Calculated properties

Q: What does DFT-PBE give for tetragonal Ca2HfGeO6 in P4/mmm?
A: The atomic volume is 12.4 Å^3/atom.

Task: estimate the CHGNet 0.3.0 (machine-learned potential) result for tetragonal In2Te5 in I4/m (+1.5% [001] uniaxial strain).
Answer: total energy per atom referenced to zero strain 0.226 meV per atom and uniaxial stress (tension positive) 0.140 GPa

Q: What does MACE-MPA-0 (machine-learned potential) give for Fe3PdN in Pm-3m (+3% biaxial strain in the (001) plane, other dimensions held)?
A: The total energy per atom referenced to zero strain is 19.64 meV per atom and the mean biaxial stress (tension positive) is 8.850 GPa.

Task: estimate the WC result for cubic PbZrO3 in Pm-3m.
Answer: atomic volume 14.1 Å^3/atom
When PbZrO3 (Pbam) is measured, the volume is 14.25 Å³/atom (300 K, diffraction).

Q: What does DFT-PBE give for B2 AlRu?
A: The theoretical density is 7.823 g cm⁻³, the nearest-neighbor distance averaged over all atoms is 2.604 angstrom, the unit cell dimension a is 3.007 angstrom and the mean distance between the aluminum site and the 8 closest atoms is 2.604 angstrom.
Experimentally, it has a density of 7.87 g/cm³ (CsCl type (B2), theoretical density) and a = 2.992 Å (diffraction).

Q: What does DFT-r2SCAN give for GaAs (remark: without LO-TO splitting)?
A: The highest optical phonon frequency at Γ is 265 cm⁻¹.
In experiments on it, the highest zone-centre phonon is 268.2 cm⁻¹ (far-infrared ellipsometry).

Task: estimate the DFT-r2SCAN result for tetragonal TiTaAl6 in P4/mmm.
Answer: atomic volume 15.6 Å^3/atom

Task: estimate the DFT-PBEsol result for monoclinic Cd3Zn3STe5 in Cm (-1.5% biaxial (001) strain at constant perpendicular cell length).
Answer: nearest-neighbor distance averaged over all atoms 2.566 angstrom, shortest S nearest-neighbour distance 2.415 angstrom and distance from S to its farthest first-shell neighbor 2.527 angstrom

Q: What does DFT (LDA) give for tetragonal SrLaGaO4 in I4mm?
A: The theoretical minimum vertical band gap is 3.459 eV.

Q: What does HSEsol give for trigonal ordered Sn0.25Ge0.75 in P3m1 (+4.5% [1-100]/[11-20] shear strain) (remark: doubtful: the step to a band edge, which was taken from another method's bands, may not hold here)?
A: The theoretical energy gap is 0.00 eV.

Q: What does DFT-HSE06 give for trigonal ordered LiCl0.5Br0.5 in P3m1?
A: The theoretical energy gap is 6.39 eV.

Q: What does DFT-PBEsol give for MgGeN2 in P3m1 (at 4 GPa) (remark: without LO-TO splitting)?
A: The highest optical phonon frequency at Γ is 835 cm⁻¹.

Q: What does DFT-PBEsol give for trigonal ordered Ga0.5Al0.5As in P3m1?
A: The orientationally averaged effective hole mass (harmonic average) is 0.151 mₑ.

Q: What does PET-OMAD-S (machine-learned potential) give for hexagonal YSi2 in P6/mmm (+3% biaxial (0001) strain at constant perpendicular cell length)?
A: The frequency of the lowest Γ-point optical mode (negative values denote imaginary frequencies) is 154.5 cm⁻¹.

Q: What does MACE-MPA-0 (machine-learned potential) give for tetragonal Sr3VMoO7 in I4mm (remark: without LO-TO splitting)?
A: The highest optical phonon frequency at Γ is 575 cm⁻¹.

Q: What does DFT-HSE06 give for GaSb?
A: The theoretical minimum vertical band gap is 0.595 eV.
When it is measured, the band gap is 0.7 eV (sphalerite).

Q: What does r²SCAN+rVV10 give for rhombohedral Hf2Zr2N3 in R3m (+0.8% isotropic strain within the (0001) plane)?
A: The theoretical energy gap is 0.00 eV.

Q: What does DFT-PBE give for Pt?
A: The compression modulus is 253 GPa.
When it is measured, the bulk modulus is 278 GPa (compressibility).

Q: What does PET-OMat-S (machine-learned potential) give for trigonal Pb2ZnS2Se in P-3m1 (remark: without LO-TO splitting)?
A: The highest optical phonon frequency at Γ is 231 cm⁻¹.

Task: estimate the TPSS result for BaPbPI in Pmm2 (at 0.5 GPa).
Answer: theoretical minimum vertical band gap 0.960 eV

Task: estimate the MACE-MPA-0 (machine-learned potential) result for Fe3CoB4 in Imm2 (+0.5% uniaxial strain along [100]).
Answer: atomic volume 7.8 Å^3/atom

Task: estimate the rev-vdW-DF2 result for trigonal GeBi3SbTe7 in P3m1 (+3% isotropic strain within the (0001) plane).
Answer: atomic volume 33.7 Å^3/atom

Task: estimate the DFT-PBE result for trigonal AlYO3 in P3m1 (+1% isotropic strain within the (0001) plane).
Answer: total energy per atom referenced to zero strain 2.150 meV per atom and mean biaxial stress (tension positive) 2.735 GPa

Task: estimate the DFT-PBE result for rhombohedral InGaAl2O6 in R3 (+1.6% isotropic strain within the (0001) plane).
Answer: average electron effective mass 0.28 mₑ